Task: estimate the r²SCAN result for inverse perovskite Ca3SnN.
Answer: atomic volume 23.3 Å3/atom

In experiments on Ba2CdSe3 (Pnma), the volume is 30.79 Å³/atom (diffraction).
Task: estimate the r²SCAN result for Ba2CdSe3 in Pnma.
Answer: atomic volume 31.7 Å3/atom

Task: estimate the r²SCAN result for CrP2 in C2/c.
Answer: atomic volume 15.2 Å3/atom

Task: estimate the r²SCAN result for NiBi2Se in R-3m.
Answer: atomic volume 24.9 Å3/atom

Experiment gives (NO2)BF4 (P21/c) a volume of 12.36 Å³/atom (100 K, diffraction).
Task: estimate the optB86b-vdW result for (NO2)BF4 in P1.
Answer: atomic volume 12.1 Å3/atom

Task: estimate the r²SCAN+rVV10 result for InGaS2 in Cm.
Answer: atomic volume 22.2 Å3/atom

Task: estimate the r²SCAN result for LaY2Si2 in I4/mmm.
Answer: atomic volume 27.4 Å3/atom

In experiments on ZrCl2 (R3m), the volume is 21.33 Å³/atom (diffraction).
Q: What does r²SCAN+D4 give for 3R-ZrCl2 in R3m?
A: The atomic volume is 21.9 Å3/atom.

Q: What does HSE give for Ba2BiAlO6 in Fm-3m?
A: The atomic volume is 13.3 Å3/atom.

Task: estimate the GGA-PBEsol result for AgCdI3 in Cc.
Answer: atomic volume 37.2 Å3/atom

Measurements on Cs2HAsO4·2H2O (P21/c) find a volume of 14.18 Å³/atom (100 K, diffraction).
Q: What does r²SCAN+rVV10 give for Cs2HAsO4·2H2O in P2_1/c?
A: The atomic volume is 13.9 Å3/atom.

Q: What does GGA-PBEsol give for CaPd3P in Pm-3m?
A: The atomic volume is 18.5 Å3/atom.

Q: What does r²SCAN give for La2Ir3Ga in R-3m?
A: The atomic volume is 19.1 Å3/atom.

Experimentally, Na2AgAs (C2221) has a volume of 22.60 Å³/atom (diffraction).
Task: estimate the r²SCAN+rVV10 result for Na2AgAs in Cmcm.
Answer: atomic volume 22.3 Å3/atom

Task: estimate the r²SCAN result for KYCu2P2 in P-3m1.
Answer: atomic volume 20.1 Å3/atom

Task: estimate the r²SCAN result for ScHfIr2 in Fm-3m.
Answer: atomic volume 17.1 Å3/atom